DFT results

Rb₄AgFeF₈ (No. 12)
functional: SevenNet-l3i5 (machine-learned potential)
remark: not the ground state; without LO-TO splitting
top optical phonon: 485 cm-1

cubic LaH₂, +1.5% [001] uniaxial strain
functional: GGA-PBEsol
remark: without LO-TO splitting
top optical phonon: 961 cm-1

SrHfSb₂Te₂ (No. 99), -0.75% (100) biaxial strain
functional: PET-OMAD-S+D3(BJ) (machine-learned potential)
remark: without LO-TO splitting
top optical phonon: 168 cm-1

CuSe (No. 131)
functional: PET-OMAD-S (machine-learned potential)
remark: without LO-TO splitting
top optical phonon: 244 cm-1
experiment: CuSe (hexagonal CuSe, P63/mmc): highest zone-centre phonon = 262 cm⁻¹ (powder, micro-Raman spectroscopy)

AlB₃N₄ (No. 44)
functional: PBE+D3(BJ)
remark: without LO-TO splitting
top optical phonon: 1523 cm-1

ScBiAl₂O₆ (No. 146), +1.6% [0001] uniaxial strain
functional: GGA-PBE
remark: without LO-TO splitting
top optical phonon: 685 cm-1

ZnCd₃S₂Se₂ (No. 156)
functional: GGA-PBEsol
remark: without LO-TO splitting
top optical phonon: 314 cm-1

GaAlBi₂ (No. 115), -2% [001] uniaxial strain
functional: GGA-PBE
remark: doubtful; without LO-TO splitting
top optical phonon: 274 cm-1